DFT results

With DD-r2SCANH, we obtain for Br3F (space group Cmc21) (at 4 GPa) a theoretical electronic band gap of 2.91 eV.

Calculations on monoclinic YScN2 (space group C2/m, no. 12) with HISS yield a theoretical electronic band gap of 1.56 eV.

Calculations on monoclinic BaCa3MgTe5 (space group Cm, no. 8) with DFT (PBEsol) yield a theoretical electronic band gap of 1.38 eV.

With hybrid DFT (HSE06), we obtain for tetragonal Mo2PtNi (space group P4/mmm, no. 123) a theoretical electronic band gap of 0.00 eV.

With hybrid DFT (HSE06), we obtain for rhombohedral In2Ga2PAs3 (space group R3m, no. 160) (under 2 GPa pressure) a theoretical electronic band gap of 0.73 eV.

With PBEsol+SOC, we obtain for cubic Ca3InO (space group Pm-3m, no. 221) a theoretical electronic band gap of 0.00 eV.

With HISS, we obtain for wurtzite AlSb (space group P63mc) a theoretical electronic band gap of 1.89 eV. In the lab, AlSb (F-43m) shows a band gap of 1.6 eV.

With TM, we obtain for orthorhombic MoW3Ir2Cu2 (space group C222, no. 21) a theoretical electronic band gap of 0.00 eV.

Calculations on monoclinic Cu2HgSiSeS3 (space group Cm, no. 8) with hybrid DFT (HSE06) yield a theoretical electronic band gap of 1.46 eV.

Calculations on hexagonal Al4SiC4 (+2.25% [11-20] uniaxial strain) with AM05 yield a theoretical electronic band gap of 0.73 eV. Experiment gives unstrained Al4SiC4 (hexagonal wurtzite-type Al4SiC4, P63mc) a band gap of 2.5 eV (phase modulated spectroscopic ellipsometry).

With hybrid DFT (HSE06), we obtain for trigonal SrGe2S3 (space group P-3m1, no. 164) a theoretical electronic band gap of 1.45 eV.

With optB88-vdW, we obtain for orthorhombic TaVGa (space group Imma, no. 74) ((100) biaxial strain, ε = +0.5%) a theoretical electronic band gap of 0.00 eV.